[r²SCAN+rVV10] hexagonal Al4SiC4(10-10) (space group P63mc, #186): specific surface energy = 2.0 J/m²
[HSE06] rhombohedral Mg2GaSbO6 (space group R3, #146): net spin moment = 0.0 μB/atom
[r2SCAN] TaRhGe (space group F-43m): formation energy per atom = -0.6 eV atom⁻¹
[r2SCAN] tetragonal NaCuSe (space group P4/nmm, #129): cell volume per atom = 19 Å³ per atom [expt.: volume = 19.11 Å³/atom (diffraction)]